Calculated properties

Task: estimate the PET-OMat-S (machine-learned potential) result for Ga2Ag2S3Te [C2] (+0.75% biaxial strain in the (010) plane) (remark: without LO-TO splitting).
Answer: highest optical phonon frequency at Γ 313 cm⁻¹

Q: What does r2SCAN give for Zn3Cd3S2Se4 [P3m1] (remark: without LO-TO splitting)?
A: The highest optical phonon frequency at Γ is 320 cm⁻¹.

Task: estimate the SevenNet-l3i5 (machine-learned potential) result for InSn3Au2 [P-6m2] (remark: without LO-TO splitting).
Answer: highest optical phonon frequency at Γ 128 cm⁻¹

Task: estimate the PBEsol result for Sn [Pbam] (remark: without LO-TO splitting).
Answer: highest optical phonon frequency at Γ 196 cm⁻¹
As measured, Sn (β-Sn, I41/amd) has a highest zone-centre phonon of 126.6 cm⁻¹ (Γ5 mode, zero-pressure value of fit to pressure data, Raman spectroscopy).

Task: estimate the BEEF-vdW result for CuAl [Pm-3m] (+1.6% biaxial strain in the (001) plane) (remark: without LO-TO splitting).
Answer: highest optical phonon frequency at Γ 250 cm⁻¹

Q: What does r2SCAN give for PtAu3 [P4/mmm] (remark: without LO-TO splitting)?
A: The highest optical phonon frequency at Γ is 159 cm⁻¹.

Q: What does PBEsol give for SnBaF4 [Amm2] (remark: without LO-TO splitting)?
A: The highest optical phonon frequency at Γ is 336 cm⁻¹.
In the lab, SnBaF4 (P4/nmm) shows a highest zone-centre phonon of 467 cm⁻¹ (powder, Raman at ambient pressure).

Q: What does MACE-MPA-0 (machine-learned potential) give for YbPt2Si2 [I4/mmm] (remark: without LO-TO splitting)?
A: The highest optical phonon frequency at Γ is 375 cm⁻¹.

Q: What does PET-MAD-S 1.6 (machine-learned potential) give for ScNaFr2Br2Cl4 [I4/mmm] (remark: without LO-TO splitting)?
A: The highest optical phonon frequency at Γ is 275 cm⁻¹.

Q: What does r2SCAN give for GeS2 [Fdd2] (+1.6% uniaxial strain along [010], other dimensions held) (remark: without LO-TO splitting)?
A: The highest optical phonon frequency at Γ is 432 cm⁻¹.

Task: estimate the PBEsol result for SnSi6C [Pm] (-1.5% biaxial strain in the (100) plane) (remark: without LO-TO splitting).
Answer: highest optical phonon frequency at Γ 744 cm⁻¹

Q: What does PET-MAD-S 1.6 (machine-learned potential) give for AlGa3BAs5 [R3m] (remark: without LO-TO splitting)?
A: The highest optical phonon frequency at Γ is 614 cm⁻¹.

Q: What does HSE06 give for Ge5SnS5Te [P3m1] (remark: doubtful: it relaxed to a cell whose proportions differ from the given one's by over 8%; without LO-TO splitting)?
A: The highest optical phonon frequency at Γ is 371 cm⁻¹.

Task: estimate the PBEsol result for YAlF6 [Fm-3m] (remark: without LO-TO splitting).
Answer: highest optical phonon frequency at Γ 649 cm⁻¹

Q: What does LDA give for Zr3HfO [Pm-3m] (remark: without LO-TO splitting)?
A: The highest optical phonon frequency at Γ is 490 cm⁻¹.

Task: estimate the PBEsol result for Be2Li2PSb [P4mm] (remark: without LO-TO splitting).
Answer: highest optical phonon frequency at Γ 546 cm⁻¹

Q: What does SG4 give for B1 HfC (+3% biaxial strain in the (111) plane, other dimensions held) (remark: without LO-TO splitting)?
A: The highest optical phonon frequency at Γ is 407 cm⁻¹.

Q: What does PBEsol give for SnCdMgS3 [P3m1] (+1% biaxial strain in the (11-20) plane) (remark: without LO-TO splitting)?
A: The highest optical phonon frequency at Γ is 287 cm⁻¹.

Q: What does r2SCAN give for Ca2SrSSe2 [Immm] (remark: without LO-TO splitting)?
A: The highest optical phonon frequency at Γ is 225 cm⁻¹.

Task: estimate the Stillinger-Weber (force field) result for Hg2Cd3Te5 [I-4m2] (remark: without LO-TO splitting).
Answer: highest optical phonon frequency at Γ 201 cm⁻¹

Q: What does PBEsol give for Sn3Pb7 [C2/m] (remark: without LO-TO splitting)?
A: The highest optical phonon frequency at Γ is 83 cm⁻¹.

Task: estimate the SevenNet-l3i5 (machine-learned potential) result for CoHf2 [P-3m1] (on the lattice of Hf2Ru) (remark: without LO-TO splitting).
Answer: highest optical phonon frequency at Γ 130 cm⁻¹

Q: What does r2SCAN give for Si3CGe2 [I-4m2] (-1.2% uniaxial strain along [110]) (remark: without LO-TO splitting)?
A: The highest optical phonon frequency at Γ is 593 cm⁻¹.

Task: estimate the r2SCAN result for InSrF6 [Fm-3m] (on the lattice of CaInF6) (remark: without LO-TO splitting).
Answer: highest optical phonon frequency at Γ 577 cm⁻¹

Task: estimate the PET-OMat-S (machine-learned potential) result for YOsGe3 [I4mm] (remark: without LO-TO splitting).
Answer: highest optical phonon frequency at Γ 276 cm⁻¹

Q: What does PET-MAD-S 1.6 (machine-learned potential) give for GaRaO6I [P312] (remark: without LO-TO splitting)?
A: The highest optical phonon frequency at Γ is 660 cm⁻¹.

Task: estimate the PBEsol result for AlB4N5 [I-4] (at 6 GPa) (remark: without LO-TO splitting).
Answer: highest optical phonon frequency at Γ 1051 cm⁻¹

Q: What does r2SCAN give for ZnMg3Si2O8 [Cm] (+2% uniaxial strain along [001]) (remark: without LO-TO splitting)?
A: The highest optical phonon frequency at Γ is 856 cm⁻¹.

Q: What does HSE06 give for MnTiBa2O6 [Fm-3m] (remark: not the ground state; without LO-TO splitting)?
A: The highest optical phonon frequency at Γ is 734 cm⁻¹.

Q: What does r2SCAN give for Ga2SiSe [I-42d] (remark: without LO-TO splitting)?
A: The highest optical phonon frequency at Γ is 411 cm⁻¹.

Q: What does r2SCAN give for Mg4HgSSe4 [R3m] (remark: without LO-TO splitting)?
A: The highest optical phonon frequency at Γ is 368 cm⁻¹.

Q: What does r2SCAN give for Sn2Ba3O7 [Cmmm] (+2% biaxial strain in the (001) plane, other dimensions held) (remark: without LO-TO splitting)?
A: The highest optical phonon frequency at Γ is 680 cm⁻¹.